VNb31Ge15B (Cm) was studied in r2SCAN meta-GGA, where its formation energy equals -0.48 eV/atom.
TaK3Se4 (Ama2) was studied in r2SCAN+rVV10, where its formation energy equals -1.26 eV/atom.
Within r2SCAN meta-GGA, Nb2Hf2C3As (P6_3/mmc) is found to have a formation energy of -0.91 eV/atom.
Ni14TiSi (C2/m) was studied in r2SCAN meta-GGA, where its shear modulus equals 90 GPa and its Young's modulus equals 237 GPa.
Within HSE06, as a correction to r2SCAN+rVV10, a (001)-oriented Mo2O9S surface (P-1) is found to have an ionisation energy by HSE06 of 10.41 eV and an electron affinity by HSE06 at the most stable face of 7.76 eV.
Within r2SCAN meta-GGA, In2Zr6C5 (R-3m) is found to have a volume of 15.7 Å³/atom.
Within a learned potential, on a structure that the potential relaxed and DFT didn't, copper metavanadate (R3) is found to have a volume by a learned potential, on a structure that it relaxed and DFT didn't of 10.62 Å³ per atom, a formation energy by a learned potential, on a structure that it relaxed and DFT didn't of -1.882 eV per atom and an energy above rivals by a learned potential, on a structure that it relaxed and DFT didn't of 127 meV per atom.
Within r2SCAN meta-GGA, rubidium hexafluorohafnate (C2/m) is found to have a magnetic moment of 0.00 μB/atom.
AuMn11Se12 (C2/m) was studied in r2SCANh, where its calculated band gap equals 0.09 eV.
Within r2SCAN meta-GGA, InNi3As (Pbcm) is found to have a calculated band gap of 0.00 eV.
IrSc3 (Pnma) was studied in r2SCAN meta-GGA, where its density equals 6.35 g/cm³, its energy above competing phases equals 35 meV/atom, its cohesive energy equals 5.45 eV/atom and its states at Fermi level equals 0.58 per eV per atom.
IrNi9Ge2 (Cmmm) was studied in r2SCAN meta-GGA, where its density equals 10.63 g/cm³, its energy above competing phases equals 52 meV/atom, its cohesive energy equals 4.84 eV/atom and its states at Fermi level equals 1.08 per eV per atom.
Within DFT (PBEsol), CdAuMg (F-43m) is found to have a density of 8.43 g/cm³, an energy above competing phases of 96 meV/atom and a states at Fermi level of 0.43 per eV per atom.
a (101)-oriented BiLuNa2Te4 surface (P2/m) was studied in r2SCAN+rVV10, where its surface energy equals 0.51 J/m2.
SnGaTi2C (R3m) was studied in r2SCAN meta-GGA, where its formation energy equals -0.62 eV/atom.
Within HSE06 hybrid DFT, Gd3LuTi4O14 (R-3m) is found to have a calculated band gap of 4.42 eV.
The (0001) surface of ScZr2TlC2S2 (R-3m) was studied in r2SCAN meta-GGA, where its work function equals 3.61 eV.
Within r2SCAN meta-GGA, Si9O4N6 (P2_1) is found to have a calculated band gap of 1.05 eV.
a (001)-oriented Sn3MgAg2Se4S4 surface (C2/m) was studied in r2SCAN meta-GGA, where its surface energy equals 0.40 J/m2.
a (120)-oriented sodium yttrium orthosilicate surface (Pnma) was studied in r2SCAN meta-GGA, where its surface energy equals 1.11 J/m2.
Within r2SCAN meta-GGA, W8Ti (I4/mmm) is found to have a magnetic moment of 0.00 μB/atom.
Within a hybrid's calculation of manganese's light (HSE06 ΔSCF on r2SCAN+U's structure, scaled to measurement), tricalcium diborate (R-3c) is found to have an energy of Mn²⁺'s emission of 2.24 eV.
Within r2SCAN meta-GGA, BiPb2TlTe4 (P4/mmm) is found to have a magnetic moment of 0.00 μB/atom.
AlIn2N3 (Imm2) was studied in r2SCAN meta-GGA, where its density equals 6.05 g/cm³, its energy above competing phases equals 52 meV/atom and its cohesive energy equals 4.35 eV/atom.
CrNiY2O6 (P2_1/c) was studied in r2SCAN+U, where its magnetic moment equals 0.00 μB/atom.
Within r2SCAN meta-GGA, Al2Ga2Co (P4mm) is found to have a formation energy of -0.05 eV/atom.
Within HSEsol, Lu3Ba4HO7I2 (I4mm) is found to have a volume of 20.1 Å³/atom.
Within r2SCAN meta-GGA, Th2O2S (I4/mmm) is found to have a largest atomic moment of 0.10 μB, a magnetisation of 0.09 T and a size of the spin polarisation at Fermi level of 7 %.
Ca12Si3O20H4 (P-4) was studied in r2SCAN meta-GGA, where its magnetic moment equals 0.00 μB/atom.
a (111)-oriented Ir2LaGe2 surface (P4/nmm) was studied in r2SCAN meta-GGA, where its work function equals 4.09 eV.
Bi16Cu4Ni14Mg5Li6 (R-3m) was studied in r2SCAN+rVV10, where its bulk modulus equals 63 GPa.
HgCu3Na7P4 (P1) was studied in r2SCAN meta-GGA, where its shear modulus equals 18 GPa and its Young's modulus equals 45 GPa.